Calculated properties

compound  symmetry  system  theory  remark  result  expt.
TaB2  -  (11-20) film, about 9 Å thick, with Mo for the outermost Ta  r2SCAN  -  density of states within about 0.2 eV of the Fermi level 0.419 states/eV per atom  -
CuAlI4  C2/m  sheet, 3 layers  HSE06  -  calculated smallest direct gap 1.886 eV  -
Ni3Al4  C2/m  -  PBEsol  -  energy of formation -0.51 eV per atom  -
ZnCdMgO$_3$  P3m1, trigonal  (11$\bar{2}$0) face, t$_{film}$ = 8.4 Å  HSE06@PBE  -  calculated smallest direct gap 2.617 eV  -
α-Cs$_3$Sb$_2$Cl$_9$  P321, trigonal  Bi dopant on a Sb site (BiSb), site fraction 1/4  revTPSS  -  calculated widest gap near the Fermi level 2.522 eV; calculated gap between filled and empty levels 2.522 eV  undoped Cs3Sb2Cl9 (P321): optical gap 2.86 eV (single crystal, 295 K, UV-vis absorption edge)
C  Ia$\bar{3}$, cubic  -  MEAM (force field)  -  volume 5.4 Å³ per atom  C (Fd-3m): volume 5.67 Å³/atom (diffraction)
MoPH  P$\bar{6}$m2, hexagonal  (11$\bar{2}$0) face, t$_{film}$ = 9.1 Å  PBE  -  work function 4.84 eV  -
MoRe$_3$O$_{12}$  P4/mmm, tetragonal  F dopant on an O site (FO) (site 4 of 4), site fraction 1/24  PBEsol  -  substitution energy -0.87 eV  -
Ga4AlAs5  R3m  -  PBE+D3  -  calculated widest gap near the Fermi level 0.571 eV; calculated gap between filled and empty levels 0.571 eV  Al0.2Ga0.8As (alloy, F-43m): band gap 1.7 eV (film, host layers of quantum well solar cell)
ZnO  F$\bar{4}$3m, cubic  (110) face, t$_{film}$ = 6.5 Å  PBEsol  -  calculated smallest direct gap 1.337 eV  bulk ZnO (zinc blende, F-43m): band gap 3.27 eV
Ga$_2$Tl$_2$SSe$_3$  P3m1, trigonal  P dopant on a Se site (PSe) (site 2 of 3), doped with 16.7% phosphorus  HSEsol  -  calculated gap between filled and empty levels 0.000 eV  -
In₂AlGaO₆  R3, rhombohedral  -  PBE  -  calculated band gap 2.13 eV  -
BiSbS$_3$  Cm, monoclinic  -  r²SCAN+D3(BJ)  -  lattice constant a 14.44 Å; lattice constant b 3.848 Å; lattice constant c 9.264 Å; density 5.532 g/cm³; mean distance to the nearest neighbour 2.538 Å; β of the conventional cell 95.26 °  -
AlGaNAs  P3m1, trigonal  (11$\bar{2}$0) face, t$_{film}$ = 8.8 Å  LDA  -  electron affinity 4.22 eV  -
Hf$_3$S$_3$Te$_2$Se  P31m, trigonal  nanosheet, 1-layer  PBE+D3(BJ)  doubtful: the gap is so narrow that the bands may be crossed or inverted  calculated smallest direct gap 0.944 eV  -
CoB  Pnma, orthorhombic  -  revPBE  -  density of states within about 0.4 eV of the Fermi level 0.309 states/eV per atom  -
MnFe$_2$  P$\bar{3}$m1, trigonal  -  PBEsol  not the ground state; doubtful  net moment 0.36 μB per atom  -
BiSn$_2$Sb$_3$Te$_8$  Pm, monoclinic  -  MACE-MPA-0 (machine-learned potential)  -  energy of formation -0.10 eV per atom  -
c-TiS$_2$  -  -  PET-OMat-S+D3(BJ) (machine-learned potential)  -  volume 18.4 Å³ per atom  TiS2 (C2/m): volume 39.12 Å³/atom (diffraction)
Mn$_3$Ba$_2$As$_2$O$_2$  I$\bar{4}$m2, tetragonal  -  PBEsol  -  density of states within about 0.4 eV of the Fermi level 0.379 states/eV per atom; largest spin moment on one atom 3.425 μB  -
AlPt$_2$Mg$_3$  Fd$\bar{3}$m, cubic  Fe dopant on a Pt site (FePt), site fraction 1/8  PBE  -  density of states within about 0.4 eV of the Fermi level 0.395 states/eV per atom; spin polarisation near the Fermi level -5.87 %; net spin moment of the cell 1.735 μB; largest spin moment on one atom 2.071 μB  -
beta-MoGe2  I4/mmm  neutral Ge vacancy, 27-atom cell, Ge-rich  r2SCAN  doubtful: it includes the strain energy of another functional's geometry  defect formation energy 1.94 eV  -
Ni  -  (111) slab, approximately 10 Å thick, with Fe on the outermost Ni sites  LDA  -  net moment 1.33 μB per atom  -
Sn$_2$GeSi$_3$N$_8$  Pm, monoclinic  -  PBE  -  volume 12.6 Å³ per atom  -
WMoS2Se2  P-6m2  As substituting for S, under +1.5% of biaxial strain in the (0001) plane (on the ordered crystal's own axes), 25% As  PBE+D3(BJ)  -  lattice constant a 3.262 Å; lattice constant c 12.29 Å; mean distance from the doped site to its 3 nearest neighbours 2.579 Å; change in volume per atom -0.443 %  -
CuPt-ordered AlGaAs$_2$  -  -  revPBE+D3(BJ)  -  calculated smallest direct gap 1.276 eV  -
In$_4$BrCl$_3$  -  nanosheet  rSCAN  doubtful: it includes the strain energy of another functional's geometry  energy of mixing from InCl and InBr as such sheets 6.418 meV/atom  -
Cd$_8$S$_5$Se$_3$  Pm, monoclinic  Ga dopant on a Cd site (GaCd) (site 8 of 8), site fraction 1/16  LDA  -  lattice constant a 6.781 Å; lattice constant b 4.145 Å; lattice constant c 14.33 Å; mean distance from the doped site to its 4 nearest neighbours 2.395 Å; change in volume per atom -0.223 %  -
Zn$_4$CdSe$_5$  I$\bar{4}$m2, tetragonal  (100) face, t$_{film}$ = 6.2 Å  PBE  -  electron affinity 3.95 eV  -
Zn$_3$Mg$_4$O$_7$  C2/m, monoclinic  (001) face, t$_{film}$ = 13.4 Å  r²SCAN+D3(BJ)-ATM  -  calculated smallest direct gap 2.911 eV  -
Ti$_2$Zr$_2$CN$_3$  R$\bar{3}$m, rhombohedral  F dopant on a N site (FN) (next to 3 Ti and 3 Zr), site fraction 1/12  LDA  -  density of states within about 0.4 eV of the Fermi level 0.341 states/eV per atom  -
AlGaN$_2$  P4/mmm, tetragonal  (110) face, t$_{film}$ = 10.4 Å  HSE06@PBE  -  ionization potential 5.10 eV  -